| crystal | symmetry | case | theory | cell volume per atom [Å³/atom] | experiment |
|---|---|---|---|---|---|
| zinc-blende CdTe | F-43m | +1.5% uniaxial strain along [110] | DFT-PBEsol | 34.3 | unstrained CdTe (F-43m): volume = 34.01 Å³/atom (diffraction) |